Simulation summary

TaW2Cu (space group Fm-3m); r2SCAN; Fermi-surface average of v$_{F}$ 2.461 10⁵ m/s
C$_{3}$H$_{9}$ClSn (space group P2$_{1}$/m); CAM-B3LYP; calculated smallest direct gap 8.977 eV
Au$_{2}$SnBi (space group Amm2); r2SCAN; calculated E$_{g}$ 0.00 eV
Nb$_{2}$Mo$_{3}$Se$_{10}$ (space group Cm), biaxially strained by -3.6% in the (001) plane; r²SCAN+rVV10; cell volume per atom 19.9 Å³/atom
Cs2IrF6 (space group Fm-3m), +2% biaxial strain in the (111) plane; PBEsol; net magnetization 0.11 μB per atom
MgMnBr$_{6}$ (space group P312); TASK; largest local magnetic moment (spin contribution) 3.531 Bohr magnetons
CaCePd2As2 (space group Pmma); PBEsol; largest local magnetic moment (spin contribution) 0.238 Bohr magnetons; density of electronic states g(E) within roughly 0.4 eV on either side of the Fermi level 2.139 states/eV per atom; DOS spin polarization near E$_{F}$ 13.22 %
Hg$_{4}$SrAs$_{2}$ (space group R$\bar{3}$m), -2.4% axial strain in the [11$\bar{2}$0] direction; PET-OMAD-S (machine-learned potential); strain-induced change in total energy -1.046 meV per atom; uniaxial stress (+ tensile, − compressive) 0.538 GPa
WMoS3Se, sheet, -1% uniaxial strain in its plane, at right angles to a shortest lattice vector; r2SCAN (remark: doubtful); CBM depth below vacuum 4.33 eV
MnCuNi$_{2}$Al$_{4}$ (space group P4/mmm); PBEsol+SOC; net magnetization 0.30 μB per atom
Fe$_{2}$Co (space group P$\bar{3}$m1), biaxially strained by -1.2% in the (0001) plane; PBEsol+SOC; net magnetization 2.25 μB per atom
Co$_{3}$Pt$_{2}$PdNi$_{2}$ (space group Pmmm), +2.4% axial strain in the [001] direction; PBEsol+DMFT; largest long-lived d-shell local moment in the paramagnetic state 1.571 Bohr magnetons; max. d-shell μ$_{inst}$ 1.890 Bohr magnetons; mass enhancement m*/m 3.860
Sr$_{3}$ZnO$_{4}$ (space group Pm$\bar{3}$m); PBEsol (remark: doubtful: the gap is so narrow that the bands may be crossed or inverted); calculated smallest direct gap 0.072 eV
ZrSn2S2Se4 (space group Cm), at 2 GPa; optPBE-vdW; cell volume per atom 24.8 Å³/atom
Fe2Ir5Si (space group Pbam); PBEsol (remark: not the ground state); cell volume per atom 13.2 Å³/atom
C$_{5}$H$_{10}$N$_{2}$O$_{6}$ (space group P2$_{1}$), at 4 gigapascals; rVV10; minimum optical phonon frequency ω$_{min}$ at the Γ point (imaginary modes negative) 75.48 cm^-1
MnFeCo$_{3}$Ni$_{3}$ (space group P4mm); LDA (remark: doubtful: it includes the strain energy of another functional's geometry); formation enthalpy 0.02 eV/atom
Ir$_{3}$Si$_{4}$ (space group R$\bar{3}$m); r2SCAN; calculated E$_{g}$ 0.00 eV
Sr$_{2}$BiI (space group R$\bar{3}$m); PBEsol (remark: doubtful); m$_{e}$* 0.35 m_e
MnN$_{2}$Se$_{2}$ (space group P$\bar{3}$m1), biaxially strained by +3% in the (0001) plane; r²SCAN+rVV10; net magnetization 0.60 μB per atom
Ti$_{2}$NbWC$_{3}$ (space group Cm); TM; density of electronic states g(E) within roughly 0.2 eV on either side of the Fermi level 0.386 states/eV per atom
Ga$_{2}$Se$_{2}$Te (space group I4$_{1}$md), biaxially strained by +1.5% in the (001) plane; LDA; m$_{e}$* 0.35 m_e
GeCl$_{2}$F$_{3}$I (space group Cmce); LDA (remark: doubtful: it relaxed to a cell whose proportions differ from the given one's by over 8%); formation enthalpy -1.56 eV/atom
NaBrF$_{2}$ (space group R$\bar{3}$m), at 5 gigapascals; SCAN+rVV10; cell volume per atom 15.5 Å³/atom
Sr$_{2}$CaMgCu$_{4}$Sb$_{4}$ (space group C2/m), biaxially strained by +1% in the (001) plane; MS-B86bl; calculated E$_{g}$ 0.00 eV
1T-HfSe$_{2}$ (space group P$\bar{3}$m1), +3% [0001] uniaxial strain, lateral dimensions fixed; optB88-vdW; hole effective mass (harmonic mean over directions) 0.259 m_e; strain-induced change in total energy 2.862 meV per atom; uniaxial stress (+ tensile, − compressive) 1.090 GPa
titanite-type CaGe2O5 (space group C2/c), +1.8% shear strain between [100] and [010]; HSE06; calculated smallest direct gap 4.657 eV; strain-induced change in total energy 0.696 meV per atom; shear stress 1.094 GPa
Rh$_{8}$Cu (space group I4/mmm), at 16 gigapascals; vdW-DF2; density of electronic states g(E) within roughly 0.2 eV on either side of the Fermi level 1.860 states/eV per atom
BaAs$_{2}$O$_{6}$ (space group C2/c), -0.75% axial strain in the [001] direction; PBEsol; strain-induced change in total energy 0.364 meV per atom; uniaxial stress (+ tensile, − compressive) -0.966 GPa
AgCl$_{3}$ (space group R$\bar{3}$m); HSE06; calculated E$_{g}$ 2.25 eV
La$_{2}$SiO$_{5}$ (space group C2/c); r2SCAN; unit-cell parameter a 11.44 Å; lattice constant b 11.85 Å; lattice constant c 11.66 Å; ρ 4.921 g/cc; average distance from each atom to its closest neighbor 1.911 Å; angle β between the conventional lattice vectors a and c 98.80 °
rhombohedral Ba$_{2}$BiSbO$_{6}$, biaxially strained by +0.5% in the (0001) plane; r2SCAN; cell volume per atom 15.8 Å³/atom [experiment: unstrained Ba2BiSbO6 (R-3): volume = 15.66 Å³/atom (diffraction)]